When SrSi2-type BaSi₂ is calculated with r2SCAN meta-GGA, the B_0 is 57 GPa. In the lab, BaSi2 (Pnma) shows a bulk modulus of 27.9 GPa.

We ran PET-OMAD-S (machine-learned potential) on Hf3TiRh2 (space group P4mm) (-1.5% biaxial strain in the (001) plane) and found that its volume is 17.2 Å³ per atom.

We ran r2SCAN meta-GGA on ScZn3 (space group P63/mmc) (on the lattice of TiZn3) and found that its theoretical E_g is 0.00 eV.

When K₂LiScI₂Br₄ (space group I4/m) (-0.75% biaxial strain in the (110) plane) is calculated with r2SCAN meta-GGA (remark: without LO-TO splitting), the highest Γ-point phonon frequency is 260 cm⁻¹.

We ran DFT (PBEsol) on ZnLaSn (space group I4/mmm) and found that its volume is 25.4 Å³ per atom.

We ran GFN1-xTB (tight binding) on NaAg₄Cl₅ (space group I4/mmm) (+1.5% uniaxial strain along [001]) and found that its total energy per atom referenced to zero strain is 1.075 meV atom⁻¹ and its σ_uniaxial (tensile > 0) is 1.069 GPa.

We ran HISS on Cd₃Be₂SSe₄ (space group R3m) and found that its theoretical minimum vertical band gap is 2.337 eV and its hole effective mass (harmonic mean over directions) is 0.459 m0.

When Fr₂RbH₃ (space group I4/mmm) (-1% biaxial strain in the (100) plane) is calculated with SG4, the total energy per atom referenced to zero strain is 0.496 meV atom⁻¹ and the half-trace of the in-plane stress tensor (compression negative) is -0.218 GPa.

We ran HSE06 hybrid DFT on Sr₂FeNbO₆ (space group Fm3̄m) (remark: not the ground state; doubtful: two programs disagree under PBEsol) and found that its volume is 12.5 Å³ per atom.

When Pd₃Ge (space group Pm3̄m) is calculated with HSE06 hybrid DFT, the lowest ω_opt(Γ) (< 0 if imaginary) is 34.74 cm⁻¹.

When PbSnSSe (space group P2/m) (+1.6% biaxial strain in the (010) plane) is calculated with DFT-LDA, the volume is 25.6 Å³ per atom.

When Ca₂LuWO₆ (space group C2/m) is calculated with HSE06 hybrid DFT (remark: doubtful: the cells may be in different spin or electronic states, so their differences needn't come from the stated change; without LO-TO splitting), the highest Γ-point phonon frequency is 809 cm⁻¹.

We ran TM on LaTa₂Ir₂ (space group I4/mmm) and found that its volume is 20.9 Å³ per atom.

When YHfCu (space group P4/nmm) is calculated with DFT (PBEsol), the lowest ω_opt(Γ) (< 0 if imaginary) is 83.18 cm⁻¹.

We ran DFT (PBEsol) on BeAg2SiO4 (space group I-4) and found that its theoretical E_g is 0.89 eV.

We ran DFT (PBEsol) on Sr₂Cd₄AlInSi₂ (space group C2) (at 0.5 GPa) (remark: without LO-TO splitting) and found that its highest Γ-point phonon frequency is 324 cm⁻¹.

We ran HSE06 hybrid DFT on GaAlN2 (space group R3m) (+2% biaxial strain in the (10-10) plane, other dimensions held) and found that its theoretical minimum vertical band gap is 3.513 eV.

When TiAl2 (space group Cmmm) (-1% biaxial strain in the (100) plane) is calculated with MS-B86bl, the density of electronic states g(E) within roughly 0.2 eV on either side of the Fermi level is 0.429 states/eV per atom, the total energy per atom referenced to zero strain is 2.441 meV atom⁻¹ and the half-trace of the in-plane stress tensor (compression negative) is -2.398 GPa.

When CdI2-type SiS₂ (+0.75% uniaxial strain along [11-20]) is calculated with rev-vdW-DF2, the volume is 18.4 Å³ per atom. In experiments on unstrained SiS2 (I-42d), the volume is 21.34 Å³/atom (diffraction).

When NiRh₂Zn₃ (space group P4/mmm) is calculated with DFT (PBEsol), the intrinsic resistivity at 300 K is 5.8 μΩ cm.

When Ga2Al2P3Sb (space group R3m) is calculated with PET-OMat-S (machine-learned potential) (remark: without LO-TO splitting), the highest Γ-point phonon frequency is 426 cm⁻¹.

We ran mBJ on cubic KTaO₃ (+1% uniaxial strain along [110]) and found that its theoretical minimum vertical band gap is 4.153 eV. As measured, unstrained KTaO3 (Pm-3m) has a smallest direct gap of 4.35 eV (single crystal, spectroscopic ellipsometry).

When D022 TaNi₃ (space group I4/mmm) is calculated with DFT-LDA, the density of electronic states g(E) within roughly 0.2 eV on either side of the Fermi level is 0.370 states/eV per atom and the average Fermi velocity is 4.429 10⁵ m/s.

We ran optPBE-vdW on Sr2MnPbTe4 (space group P2/m) and found that its volume is 34.4 Å³ per atom.

When Al₂NP (space group Pmn2₁) is calculated with r²SCAN0, the theoretical minimum vertical band gap is 2.027 eV.

When PbI₂ (space group Pnma) is calculated with DD-RSH-CAM, the theoretical E_g is 3.16 eV. Experiment gives PbI2 (phase not stated) a band gap of 2.5 eV (bulk).

We ran DFT-LDA on Ga4N3Sb (space group P3m1) and found that its density of electronic states g(E) within roughly 0.2 eV on either side of the Fermi level is 0.134 states/eV per atom.

When RbKBaSrI₆ (space group R3) is calculated with DFT (PBEsol), the one-third of the trace of the high-frequency dielectric tensor is 3.167, the zero-frequency electronic refractive index (directional average) is 1.780 and the birefringence n_∥ − n_⊥ relative to the optic axis is -0.004.

We ran DFT (PBEsol) on Na₃Ag₃Sb₂ (space group R3̄m) and found that its formation enthalpy is -0.24 eV atom⁻¹.

We ran DFT-LDA on hexagonal La₂O₃ (+1.5% uniaxial strain along [1-100], other dimensions held) and found that its total energy per atom referenced to zero strain is 2.216 meV atom⁻¹ and its σ_uniaxial (tensile > 0) is 3.330 GPa.

When Ru₂GeO (space group R3m) is calculated with HSE06 hybrid DFT, the volume is 13.1 Å³ per atom.

We ran SOGGA11 on GaAl7N4As4 (space group R3m) and found that its density of electronic states g(E) within roughly 0.4 eV on either side of the Fermi level is 0.121 states/eV per atom.